1. Nb3W3Mo2 (Cmm2): DFT (r2SCAN) electronic density of states near the Fermi level (within about 0.2 eV) 0.554 states/eV per atom
2. Mn₂Co₂Ni₃ (No. 65): DFT (PBEsol) (remark: not the ground state) ΔH_f 0.1 eV per atom
3. alpha-lithium antimonide: PBE0@PBE calculated minimum vertical band gap 3.118 eV [experiment: Li3Sb (Fm-3m): smallest direct gap = 3.1 eV (film, optical)]
4. PtZn₂Si (No. 194): mTASK (remark: doubtful: the k-mesh, or the interpolation on it, may be too coarse) electronic density of states near the Fermi level (within about 0.2 eV) 0.182 states/eV per atom
5. Ti3V2C3N2 (I4/mmm): DFT (PBEsol) lowest zone-center optical phonon frequency (negative if imaginary) 166.8 1/cm
6. IrCo₃Ni (No. 44): PET-OMat-S (machine-learned potential) bulk elastic modulus 155 GPa
7. KMg₄Sb₃ (No. 166): DFT (r2SCAN) cell volume per atom 30 Å³ per atom
8. Y3NbO7 (Pnma): DFT (r2SCAN) (remark: without LO-TO splitting) highest phonon wavenumber at q = 0 (without LO–TO splitting) 900 1/cm